Crystal  Space group  lab value  Theory  Result
Al2 Mn1 Ni1  P4/mmm, tetragonal  -  r2SCAN  absorption cross section per particle volume (C_abs/V) for a small sphere immersed in water, 400 to 700 nm 16 μm²/μm³; absorption cross section per particle volume (C_abs/V) for a small sphere immersed in water, 700 to 1350 nm 9.2 μm²/μm³
La2RuPd  Amm2  -  r2SCAN  cell volume per atom 24.4 A^3/atom
Ag7 Al4 Mg1  P-3m1, trigonal  -  r2SCAN  Bader volume averaged over Mg sites 5.6 Å3; Bader volume averaged over Ag sites 20.7 Å3; Bader volume averaged over Al sites 12.1 Å3
CaNiMnO(PO4)2  Pnma  -  HSE06  calculated minimum vertical gap between the valence and conduction bands 2.14 eV
Se2 Te2 Ti3  C2/m, monoclinic  -  HSE06  maximum magnitude of the atomic-sphere moment μ(Ti) 1.21 μB
MgNbO3F  C2/m  -  r2SCAN  electron effective mass along the b axis 1.2 m₀; effective electron mass at 23° to the c direction 6.6 m₀; effective electron mass at 9° to the [101] direction 8.3 m₀
Br3 H2 I1 Pu2  P3m1, trigonal  -  r2SCAN+rVV10  cell volume per atom 24.5 A^3/atom
TmAcNpO6  P-31c  -  r2SCAN  shortest Np–O distance 2.07 Å; shortest Tm–O distance 2.22 Å; shortest Ac–O distance 2.55 Å
Eu2 Mn1 O7 Si2  P-42_1m, tetragonal  -  r2SCAN+U  Eu 5d orbital occupancy per atom 0.7; centre of gravity of the occupied Eu 5d states with respect to the top of the valence band -6.72 eV; Eu 4f orbital occupancy per atom 7.0; centre of gravity of the occupied Eu 4f states with respect to the top of the valence band -0.08 eV; Mn 3d orbital occupancy per atom 5.2; centre of gravity of the occupied Mn 3d states with respect to the top of the valence band -4.95 eV
Ga9 Pt2 Sc3  Immm, orthorhombic  -  r2SCAN  absorptive part of the interband relative permittivity at 0.5 eV 32; absorptive part of the interband relative permittivity at 0.75 eV 27; absorptive part of the interband relative permittivity at 1 eV 31; absorptive part of the interband relative permittivity at 1.25 eV 29; absorptive part of the interband relative permittivity at 1.5 eV 27; absorptive part of the interband relative permittivity at 2 eV 27
In8 O8 Pt1  Fm-3m, cubic  -  r2SCAN + spin-orbit coupling  magnitude of the valence-band spin splitting 0.00 meV; linear-in-k valence-band spin-splitting parameter 0.00 eV Å; conduction-band spin splitting 0.00 meV; spin-splitting coefficient α_CB 0.00 eV Å
Pd1 Sc5 Zn4  P4/mmm, tetragonal  -  r2SCAN  Bader volume averaged over Sc sites 12.0 Å3; Bader volume averaged over Pd sites 26.0 Å3; Bader volume averaged over Zn sites 24.4 Å3
O6 Pb2 Pd1  Pnnm, orthorhombic  -  r2SCAN  electron mass parallel to the c-axis 0.32 m₀; m_e* along a 0.33 m₀; electron effective mass along the b axis 0.55 m₀
Ir1 Mn1 Te4  P2/m, monoclinic  -  r2SCAN+rVV10  g(E_F) 0.36 per eV per atom
Cu3Au-type Ni3Sn  -  volume 13.03 Å³/atom (diffraction)  r2SCAN  cell volume per atom 12.5 A^3/atom
In1 Mg1 Rh4 Sc2  P4/mmm, tetragonal  -  r2SCAN  ħω_p 4.32 eV; r.m.s. Fermi speed 6.02 ×10⁵ m/s; ρλ 16.8 ×10⁻¹⁶ Ω m²; minimum plasma frequency 4.31 eV; ω_p,max 4.35 eV; resistivity–mean free path product along the best axis 16.6 ×10⁻¹⁶ Ω m²
YbH2  Fm-3m  -  r2SCAN  absorptive part of the interband relative permittivity at 0.5 eV 18; absorptive part of the interband relative permittivity at 0.75 eV 17; absorptive part of the interband relative permittivity at 1 eV 9.3; absorptive part of the interband relative permittivity at 1.25 eV 4.4; absorptive part of the interband relative permittivity at 1.5 eV 2.7; absorptive part of the interband relative permittivity at 2 eV 1.4
Ca1 Fe1 O6 Si2  P-1, triclinic  Ca1 Fe1 O6 Si2 (hedenbergite, monoclinic pyroxene, C2/c): Curie-Weiss temperature 35 K (magnetic susceptibility)  r2SCAN+U  θ_CW 4.2 K
LiEuGdSe3  C2/m  -  HSE06  calculated minimum vertical gap between the valence and conduction bands 0.97 eV
K2Ca2(SO4)3  P212121  density 2683 kg/m³ (calcium langbeinite, orthorhombic, X-ray)  r2SCAN  E above hull 6 meV per atom; crystal binding energy relative to isolated atoms 4.83 eV/atom; volumetric mass density 2.71 g/cc
K5AuP2  P63/mmc  -  r2SCAN+rVV10  valence-band separation E_v1 − E_v2 0.00 eV
Au4 In1 Ti3  P4/mmm, tetragonal  -  r2SCAN  μ_0M_s 0.29 T; spin polarisation at the Fermi level 24 %
Ir2 Mg1 Zr1  Fm-3m, cubic  -  r2SCAN  Fermi-level density of states g(E_F) in the presence of SOC 0.06 per eV per atom; SOC-corrected cohesive energy 5.84 eV/atom
Rh1 Ta2 Ti2  I4/mmm, tetragonal  -  r2SCAN  absorptive part of the interband relative permittivity at 0.5 eV 69; absorptive part of the interband relative permittivity at 0.75 eV 73; absorptive part of the interband relative permittivity at 1 eV 48; absorptive part of the interband relative permittivity at 1.25 eV 44; absorptive part of the interband relative permittivity at 1.5 eV 33; absorptive part of the interband relative permittivity at 2 eV 20